{"compound": "Cs2TiBr5I", "space_group": "I4mm", "system": "+0.5% biaxial strain in the (110) plane", "method": "PBEsol", "volume [Å3/atom]": 34.9}
{"compound": "Al3SbTe2", "space_group": "C2/m, no. 12", "method": "HSE06", "volume [Å3/atom]": 24.0}
{"compound": "TiZrGe", "space_group": "P4/nmm, no. 129", "method": "PBEsol", "volume [Å3/atom]": 17.6}
{"compound": "ordered Mg0.25Cd0.5Zn0.25Te", "space_group": "R3m, no. 160", "method": "SevenNet-0 (machine-learned potential)", "volume [Å3/atom]": 34.2}
{"compound": "Ru4MoTi3", "space_group": "Pmmm, no. 47", "method": "PET-MAD-S 1.6 (machine-learned potential)", "volume [Å3/atom]": 14.7}
{"compound": "ordered Sr0.5Ca0.5Te", "space_group": "R-3m, no. 166", "method": "MACE-MPA-0 (machine-learned potential)", "volume [Å3/atom]": 35.3}
{"compound": "AlGa4N3Sb2", "space_group": "R3m, no. 160", "method": "PBEsol", "volume [Å3/atom]": 16.2}
{"compound": "HfPb2", "space_group": "Cmcm", "method": "r2SCAN", "volume [Å3/atom]": 25.0}
{"compound": "Al4CdAs4S", "space_group": "R3m, no. 160", "method": "SevenNet-l3i5 (machine-learned potential)", "volume [Å3/atom]": 24.0}
{"compound": "Al2GaB2As5", "space_group": "R3m, no. 160", "method": "r2SCAN", "volume [Å3/atom]": 19.1}
{"compound": "ordered Ba0.75Sr0.25HfO3", "space_group": "Amm2, no. 38", "system": "+2.4% (001) biaxial strain", "method": "PBEsol", "volume [Å3/atom]": 14.6}
{"compound": "ZrTiSi2", "space_group": "Pmn21", "method": "PBEsol", "volume [Å3/atom]": 15.9}
{"compound": "Be2CdS2Se", "space_group": "C222, no. 21", "method": "r2SCAN", "volume [Å3/atom]": 17.1}
{"compound": "ordered Mg0.5Cd0.5S", "space_group": "I41/amd, no. 141", "method": "N12-SX", "volume [Å3/atom]": 18.8}
{"compound": "Pt4Hg", "space_group": "R-3m", "method": "r²SCAN+D3(BJ)-ATM", "volume [Å3/atom]": 16.1}
{"compound": "ordered Y2Se1.5S0.5Te", "space_group": "C2, no. 5", "method": "r²SCAN+SOC", "volume [Å3/atom]": 31.7}
{"compound": "Pd3Ni3Ti2", "space_group": "C222, no. 21", "method": "PET-OMat-S (machine-learned potential)", "volume [Å3/atom]": 13.5}
{"compound": "Cs3CuF6", "space_group": "P-1", "system": "at 2 GPa", "method": "HISS", "volume [Å3/atom]": 19.5}
{"compound": "rock salt tantalum carbide", "system": "uniaxial strain ε = +3% along [111]", "method": "optB88-vdW", "volume [Å3/atom]": 11.3, "lab value": "unstrained TaC (Fm-3m): volume = 11.04 Å³/atom (diffraction)"}
{"compound": "TaTi2S5Se", "space_group": "P3m1, no. 156", "method": "r²SCAN+D3(BJ)", "volume [Å3/atom]": 19.5}
{"compound": "NbTl2RbSe4", "space_group": "I-42m, no. 121", "method": "HSE06", "volume [Å3/atom]": 33.7}
{"compound": "body-centered cubic potassium", "system": "-2% (001) biaxial strain", "method": "LDA", "volume [Å3/atom]": 57.6, "lab value": "unstrained K (Im-3m): volume = 75.62 Å³/atom (diffraction)"}
{"compound": "Ag5Au2", "space_group": "C2/m, no. 12", "method": "EAM (force field)", "volume [Å3/atom]": 16.9}
{"compound": "LuYPAsO8", "space_group": "I-4m2, no. 119", "method": "PET-OMAD-S (machine-learned potential)", "volume [Å3/atom]": 12.4}
{"compound": "V2Ni", "space_group": "Fmmm", "system": "-1% biaxial strain in the (010) plane", "method": "PBEsol", "volume [Å3/atom]": 11.8}
{"compound": "KCuO", "space_group": "Cmcm", "method": "HSE06", "volume [Å3/atom]": 22.0, "lab value": "KCuO (I-4m2): volume = 19.82 Å³/atom (diffraction)"}
{"compound": "Mo3NbS2Se6", "space_group": "P3m1, no. 156", "method": "rVV10", "volume [Å3/atom]": 21.0}
{"compound": "SrMo2Si2C", "space_group": "P4/mmm", "method": "rVV10", "volume [Å3/atom]": 16.9}
{"compound": "ZrAgRbF6", "space_group": "P312, no. 149", "method": "LDA", "remark": "doubtful: it relaxed to a cell whose proportions differ from the given one's by over 8%", "volume [Å3/atom]": 17.1}
{"compound": "Ag3WNbTa", "space_group": "Pm, no. 6", "method": "PET-OMat-S (machine-learned potential)", "volume [Å3/atom]": 17.3}
{"compound": "ordered KSbS0.5TeSe0.5", "space_group": "P1, no. 1", "method": "AM05", "volume [Å3/atom]": 36.4}
{"compound": "PtBaCs2O4", "space_group": "I-4m2, no. 119", "method": "OFR2", "volume [Å3/atom]": 19.8}